First-principles data

compound  space group  case  theory  remark  result  expt.
orthorhombic CuNi2Sn  #40  -  PET-OMat-S (machine-learned potential)  -  lowest optical phonon at the zone centre (negative if imaginary) 79.67 cm⁻¹  -
hexagonal MoS4Zr  #187  -  DFT-LDA  -  density of states within about 0.4 eV of the Fermi level 0.206 states/eV per atom  -
Sr2PdO3  Immm  neutral Pd vacancy, under +3.6% of biaxial strain in the (001) plane, 30-atom cell  vdW-DF  -  calculated widest gap near the Fermi level 0.895 eV; calculated gap between filled and empty levels 0.000 eV  -
orthorhombic GeO8SiSn2  #44  In(Sn) defect (site 1 of 2), 1/8 substitution  DFT (PBEsol)  -  substitution energy 2.28 eV  -
RbBa3  P63/mmc  -  RPBE  -  formation energy 0.24 eV/atom  -
WC-type ZrS  P-6m2  (11-20) surface, 6.9 Å film  DFT (PBEsol)  doubtful: it includes the strain energy of another functional's geometry  surface energy 1.89 J/m2  -
cubic Al (aluminium)  #225  -  DFT (PBEsol)  -  density of states within about 0.4 eV of the Fermi level 0.408 states/eV per atom; shear modulus (Hill average) 29.74 GPa; Young's modulus (Hill average) 79.54 GPa; elastic constant C11 112.9 GPa; elastic constant C12 65.89 GPa; elastic constant C44 34.82 GPa  shear modulus = 25.5 GPa (polycrystal, 293 K), Young's modulus = 68 GPa (bonding wire), C11 = 108.2 GPa (single crystal, 293 K, isothermal), C12 = 60.8 GPa (fcc, single crystal), C44 = 28.5 GPa (fcc)
HfZrSe2Te2  Pm  neutral Zr vacancy, 24-atom cell, from the pure elements  PBE+D3(BJ)  -  formation energy 4.93 eV  -
orthorhombic Cu3Se2  #35  Br(Se) defect (8-fold site), 1/12 substitution  r2SCAN meta-GGA  -  density of states within about 0.4 eV of the Fermi level 0.436 states/eV per atom  -
chalcopyrite copper aluminium ditelluride  -  Mg(Al) defect, 1/8 substitution  AM05  doubtful: it includes the strain energy of another functional's geometry  substitution energy -0.26 eV  -
monoclinic Bi4GeSnTe8  #8  -  SevenNet-l3i5+D3(BJ) (machine-learned potential)  without LO-TO splitting  highest zone-center phonon 161 cm-1  -
orthorhombic Al2Mg  #65  Vac(Al)^0 defect (site 3 of 3), magnesium-rich, 36 atoms/cell  DFT (PBE)  -  formation energy 0.72 eV  -
orthorhombic SrZrO3 (strontium zirconium trioxide)  #74  Bi(Zr) defect, 1/6 substitution  DFT (PBE)  doubtful  net spin moment of the cell 0.499 μB; largest spin moment on one atom 0.063 μB  -
antifluorite dimagnesium plumbide (111) surface  -  12.0 Å thick film  DFT (PBE)  -  density of states within about 0.2 eV of the Fermi level 0.084 states/eV per atom  -
zinc-blende GaSb  F-43m  (110) surface, 4.4 Å film  PBE+D3  -  electron affinity 3.91 eV  electron affinity = 4.06 eV (single crystal, (110) face, photoelectric threshold minus gap)
GeSe8SiSn2  -  ultrathin sheet  DFT (PBE)  -  energy of mixing from SnGeSe4 and SnSiSe4 as such sheets -0.689 meV/atom  -
chalcopyrite copper aluminium disulphide (110) surface  #122  9.4 Å thick film  SCAN  doubtful: it includes the strain energy of another functional's geometry  surface energy 0.65 J/m2  -
RuO2  P42/mnm  (001) surface, 6.2 Å film  r2SCAN meta-GGA  -  work function 4.47 eV  RuO2 (P42/mnm): work function = 5.1 eV
In4GaSb5  Imm2  (100) surface, 9.1 Å film  r2SCAN meta-GGA  doubtful: it includes the strain energy of another functional's geometry  surface energy 0.45 J/m2  -
trigonal SSe2Sn3  #164  Vac(Sn)^0 defect (next to 6 Se), 24-atom supercell, elemental reference states  DFT-LDA  doubtful  formation energy 0.95 eV  -
monoclinic CrMoSi2 (001) surface  #4  14.1 Å thick film  DFT (PBEsol)  doubtful  mean distance to the nearest neighbour 2.379 Å; distance between the film's outermost nuclei 12.37 Å; shortest distance between two atoms 2.318 Å  -
beta-mercury(II) sulfide  -  -  Stillinger-Weber (force field)  -  volume 25.1 Å³/atom  volume = 25.05 Å³/atom (diffraction)
tetragonal LuN2Ti (110) surface  #123  6.7 Å thick film  DFT (PBEsol)  -  mean distance to the nearest neighbour 2.139 Å; distance between the film's outermost nuclei 4.588 Å; shortest distance between two atoms 1.980 Å  -
LuScGaAlO6  R3  -  DFT (PBEsol)  doubtful: it includes the strain energy of another functional's geometry  energy of mixing from Lu2GaAlO6 and Sc2GaAlO6 in the R3 structure 1.687 meV/atom  -
wurtzite indium mononitride (11-20) surface  #186  9.0 Å thick film  r2SCAN meta-GGA  doubtful: it includes the strain energy of another functional's geometry  surface energy 1.49 J/m2  -
trigonal AgGaSeTe (11-20) surface  #156  3.8 Å thick film  DFT (PBEsol)  doubtful: the cells may differ in a second way, such as a distortion that only some of them made, so their differences needn't come from the stated change  mean distance to the nearest neighbour 2.500 Å; distance between the film's outermost nuclei 3.089 Å; shortest distance between two atoms 2.462 Å  -
α-tellurium(IV) oxide  -  Vac(O)^0 defect, tellurium-rich, 24 atoms/cell  SevenNet-l3i5 (machine-learned potential)  -  formation energy 0.97 eV  -
rhombohedral BiGeSbTe4  #160  Te(Sb)^0 defect, 28 atoms/cell  rev-vdW-DF2  -  mean outward shift of the defect site's first shell of neighbours 0.040 Å; largest shift of a host atom 0.101 Å  -
trigonal AlInN4Y2 (11-20) surface  #156  7.2 Å thick film  HSE06@PBE  -  ionization potential 4.55 eV  -
Al2Cu  -  (101)-oriented slab, around 10 angstroms thick, outermost copper swapped out for ruthenium  DFT (PBE)  -  work function 4.59 eV  -
1T-SSeTi  -  ultrathin sheet, 3 layers thick  rVV10  -  mean distance to the nearest neighbour 2.486 Å; height between the outermost atoms 14.90 Å; mean spacing of the layers 5.961 Å  -
monoclinic Bi4SSeTe4  #12  -  PBE+D3(BJ)  -  volume 31.2 Å³/atom  -